formula; symmetry; system; theory; result; experimental value
W₂Ir₉Ni; P4/mmm, #123; neutral W vacancy, 48-atom cell; HSE06; density of states within about 0.4 eV of the Fermi level 0.548 states/eV per atom; -
Ir₃RhAl₆; P3m1, #156; neutral Ir vacancy (site 2 of 3), 30-atom cell; PBEsol; density of states within about 0.4 eV of the Fermi level 0.453 states/eV per atom; -
L12 Fe₃Pt; -; -; AM05; "density of states within about 0.4 eV of the Fermi level 1.159 states/eV per atom; spin polarisation near the Fermi level -51.04 %; largest spin moment on one atom 2.698 μB"; ordered moment 2.7 μB (for Fe)
CaCoGa₄; Pmma, #51; neutral Ga-on-Ca antisite, 24-atom cell; HSE06; density of states within about 0.4 eV of the Fermi level 0.281 states/eV per atom; -
Pt₂Pd₉Cu; P4/mmm, #123; -; WC; density of states within about 0.4 eV of the Fermi level 1.528 states/eV per atom; -
La₃Se₂S; P3̄m1, #164; substitutional I on the S site, 1 in 4; LDA; density of states within about 0.4 eV of the Fermi level 0.640 states/eV per atom; -
LaNi₄Zn₈; C2/m, #12; substitutional Mg on the Zn site (10-fold site), 1 in 16; r²SCAN; density of states within about 0.4 eV of the Fermi level 0.538 states/eV per atom; -
Hf₂GaN; P6₃/mmc, #194; neutral Hf vacancy, 32-atom cell; r2SCAN-L; density of states within about 0.4 eV of the Fermi level 0.306 states/eV per atom; -
Ba₃Sr₂Al₅Sn; P6̄m2, #187; -; N12; density of states within about 0.4 eV of the Fermi level 0.531 states/eV per atom; -
Ta3MoN2; P3m1; C substituting for N (next to 6 Ta), 1 in 8; r²SCAN; density of states within about 0.4 eV of the Fermi level 0.482 states/eV per atom; -
AlIn3Ga2Te6; Cm; -; SCAN; density of states within about 0.4 eV of the Fermi level 0.367 states/eV per atom; -
Ca₂Pt₃Sb; R3̄m, #166; -; optB88-vdW; density of states within about 0.4 eV of the Fermi level 0.438 states/eV per atom; -
Nb3Au; Pm-3n; Sb substituting for Nb, 4.17% Sb; TM; density of states within about 0.4 eV of the Fermi level 1.081 states/eV per atom; -
CuAu-type NiPt; -; substitutional Ti on the Pt site, 1 in 16; r²SCAN; "density of states within about 0.4 eV of the Fermi level 0.959 states/eV per atom; spin polarisation near the Fermi level -55.50 %; net spin moment of the cell 17.7 μB; largest spin moment on one atom 0.929 μB"; -
L12 trinickel silicide; -; substitutional Bi on the Si site, 1 in 8; MS-B86bl; density of states within about 0.4 eV of the Fermi level 0.588 states/eV per atom; -
GdPd₂O₄; I4₁/a, #88; neutral O vacancy, 28-atom cell; PBEsol; "density of states within about 0.4 eV of the Fermi level 0.462 states/eV per atom; spin polarisation near the Fermi level 4.81 %; net spin moment of the cell 27.81 μB; largest spin moment on one atom 6.865 μB"; -